Computed values

formula, space group, case, measured, method, remark, result
Sb2Se2Te, R3m, -1% uniaxial strain along [0001], unstrained Sb2Se2Te (R3m): volume = 28.79 Å³/atom (diffraction), r2SCAN+D3(BJ), -, V/N 29 Å^3/atom
ScGe2InSe5, P3m1, -, -, LDA, -, V/N 23 Å^3/atom
Cs3SbTe3, R3m, -, -, r2SCAN, -, hole conductivity effective mass (directional harmonic mean) 1.195 m₀
RbRhO2, R-3m, -, -, PBEsol, -, direction-averaged n(0) 2.682
ordered SrGa0.5Al3.5, P-4m2, -, -, HSE12, -, calculated E_gap 0.0 eV
SnHfO3, P2_1/m, -, -, r2SCAN, doubtful, effective mass of electrons 1.05 m₀
Hf2SnSSe5, P3m1, +0.8% uniaxial strain along [11-20], -, vdW-DF2, -, calculated E_gap 0.4 eV
VHfS4, P-6m2, on the lattice of WHfS4, -, MS-B86bl, -, calculated E_gap 0.0 eV
InGa2Al2P5, R3m, -, -, optB88-vdW, doubtful, effective mass of electrons 0.40 m₀
ordered AlP0.2As0.8, Imm2, -, -, HSE06, -, calculated Eg^dir 2.113 eV
Bi4O7, P-1, -, -, MACE-MPA-0+D3(BJ) (machine-learned potential), -, E_form -1.4 eV per atom
Li3H3As2, Pm, -, -, r2SCAN, -, d_avg (As site to first-shell neighbours) 1.522 Å
Ni2AuCd, P4/mmm, -, -, HSEsol+SOC, -, calculated E_gap 0.0 eV
ZrPtSi, Pnma, -, -, PBEsol, -, E_form -1.2 eV per atom
CaLiSn, I4/mmm, -, -, WC, -, E_form -0.5 eV per atom
HfTiCSb, P-6m2, -, -, HSE06, -, E_form -0.8 eV per atom